| Formula | Space group | Functional | Remark | Result | observed |
|---|---|---|---|---|---|
| L21 Co₂MnSn | - | r2SCAN0 | - | formation energy per atom -0.2 eV per atom | formation enthalpy = -62.5 kJ/mol, or -0.162 eV per atom (give or take 0.029, at 298 K, by direct synthesis calorimetry) |
| Ag₈GeS₆ | Pna2₁, #33 | r2SCAN+rVV10 | - | formation energy per atom -0.2 eV per atom | formation enthalpy = -288 kJ/mol (at 298 K, by electromotive force measurements) |
| CrB-type yttrium monosilicide | - | rev-vdW-DF2 | - | formation energy per atom -0.9 eV per atom | formation enthalpy = -135 kJ/mol (298 K) |
| zircon-type cerium orthovanadate | - | SCAN | - | formation energy per atom -3.3 eV per atom | - |
| CsCl-type ScPt | - | rVV10 | - | length of lattice vector a 3.323 angstrom | a = 3.268 Å (CsCl type) |
| gillespite (BaFeSi₄O₁₀) | - | vdW-DF2 | - | length of lattice vector a 7.654 angstrom; c-axis length 16.497 angstrom | a = 7.495, c = 16.05 Å (gillespite, X-ray diffraction) |
| tetragonal spinel trimanganese tetraoxide | - | DFT-HSE06 | - | rigidity modulus μ of the isotropic aggregate 52.8 GPa; effective isotropic Young modulus Y 141 GPa; isotropic Poisson's ratio 0.333; elastic constant C11 285 GPa; elastic constant C12 81.7 GPa; elastic constant C13 101 GPa | - |
| C14 ZrAl2 | P63/mmc | PBE+D3 | - | length of lattice vector a 5.236 angstrom; c-axis length 8.655 angstrom | a = 5.282, c = 8.748 Å (Zn2Mg type) |
| A15 V₃Ir | - | PBE0 | - | length of lattice vector a 4.730 angstrom | a = 4.786 Å (Cr3Si type) |
| B20 iron germanide | - | PBE0 | - | formation energy per atom 0.1 eV per atom | - |
| Mn₃Sn | P6₃/mmc, #194 | PBE+D3 | - | Mn spin magnetic moment ms 2.40 μ_B | ordered moment = 3 μB (for Mn, by neutron diffraction) |
| strontium selenate (SrSeO₄) | P2₁/c, #14 | DFT-PBEsol | - | length of lattice vector a 6.851 angstrom; b lattice parameter 7.352 angstrom; c-axis length 8.631 angstrom; β 126.76 ° | b = 7.34 Å (single crystal, single-crystal X-ray diffraction, on the paper's own axes) |
| perovskite neodymium scandate | - | optB86b-vdW | - | length of lattice vector a 5.799 angstrom; b lattice parameter 8.007 angstrom; c-axis length 5.573 angstrom | a = 5.776, b = 8.003, c = 5.576 Å (orthorhombic perovskite, Pnma setting, powder X-ray diffraction, on the paper's own axes) |
| orthorhombic silver sulphate | - | r2SCAN+D4 | - | length of lattice vector a 5.535 angstrom; b lattice parameter 10.863 angstrom; c-axis length 12.548 angstrom | a = 5.82 Å (oF56, on the paper's own axes) |
| CuH | P63mc | r2SCAN0 | - | length of lattice vector a 2.848 angstrom; c-axis length 4.547 angstrom | a = 2.899, c = 4.623 Å (wurtzite) |
| β-triniobium octabromide | - | DFT-PBE | - | calculated Eg 0.3 eV | optical gap = 0.37 eV (layer-dimerized low-temperature phase, single crystal, FTIR transmission spectroscopy) |
| wurtzite beryllia | P6₃mc, #186 | r2SCAN0 | - | atomic volume 7 Å^3/atom | volume = 6.90 Å³/atom (diffraction) |
| α-BeCl2 | Ibam | DFT-PBEsol | - | calculated Eg 6.3 eV | - |
| ferric oxychloride (FeOCl) | Pmmn, #59 | r2SCAN+D3 | - | elastic constant C33 30.0 GPa; elastic constant C44 11.5 GPa; elastic constant C66 56.1 GPa | - |
| normal spinel ZFO | - | rVV10 | the same as without the splitting, since it is a metal in rVV10 | ω_max(Γ) with LO-TO splitting 670 cm^-1 | - |
| CsCuS₆ | P1̄, #2 | vdW-DF-cx | - | formation energy per atom -0.4 eV per atom | - |
| Ni3S2 | R32 | r2SCAN+D4 | - | atomic volume 13 Å^3/atom | volume = 13.60 Å³/atom (diffraction) |
| kyawthuite (bismuth antimonate) | - | r2SCAN0 | the highest polar mode's | TO(Γ) frequency 750 cm^-1 | - |
| thoria (ThO₂) | Fm3̄m, #225 | DFT-HSE06 | - | atomic volume 14 Å^3/atom | volume = 14.57 Å³/atom (diffraction) |